Within HSE06, rhombohedral CdGaBiTe (space group R3m) (remark: doubtful: it includes the strain energy of another functional's geometry) is found to have an E_form of -0.3 eV per atom. Within MACE-MPA-0 (machine-learned potential), cubic HfFe4Pd (space group F-43m) (+4.5% shear strain between [110] and [001]) is found to have a strain energy of 8.336 meV per atom and a shear stress τ of 4.283 GPa. rhombohedral ordered Ga0.875Al0.125N (space group R3m) was studied in PET-OMAD-S (machine-learned potential), where its E_form equals -0.7 eV per atom. orthorhombic ordered In0.5Al0.5P0.75Sb0.25 (space group Pmm2) was studied in EV93, where its electron effective mass m* equals 0.17 mₑ. Within r2SCAN, rhombohedral LaRhF6 (space group R-3) (remark: without LO-TO splitting) is found to have a highest optical phonon frequency at Γ of 576 cm-1. rhombohedral In2GaP3 (space group R3) was studied in LC-ωPBE, where its cell volume per atom equals 23 Å³/atom. tetragonal ScNiGa5 (space group P4/mmm) was studied in r2SCAN, where its a equals 4.140 Å, its lattice constant c equals 6.516 Å, its ρ equals 6.724 g/cm^3 and its mean NN distance equals 2.561 Å. Within LDA, tetragonal SrAgZnSi2 (space group I-4m2) is found to have an electronic DOS in a window of about ±0.2 eV centered on the Fermi energy of 0.240 states/eV per atom. Within LDA, rhombohedral BaAg3Si (space group R3m) is found to have an E_form of -0.2 eV per atom. Within HSE06, tetragonal TiMoZn4 (space group P4/mmm) is found to have an electronic DOS in a window of about ±0.2 eV centered on the Fermi energy of 0.269 states/eV per atom, a Hill-averaged shear modulus GH of 55.45 GPa, a Young's modulus (Voigt–Reuss–Hill average) of 144.2 GPa, a c11 of 240.7 GPa, a c12 of 56.72 GPa and a c13 of 84.81 GPa. rhombohedral Ir (iridium) (space group R-3m) was studied in PET-OMat-S (machine-learned potential), where its cell volume per atom equals 15 Å³/atom. Experimentally, Ir (Fm-3m) has a volume of 14.15 Å³/atom (diffraction). tetragonal Ta2WTi2 (space group I4mm) was studied in HSE06, where its calculated E_gap equals 0.0 eV.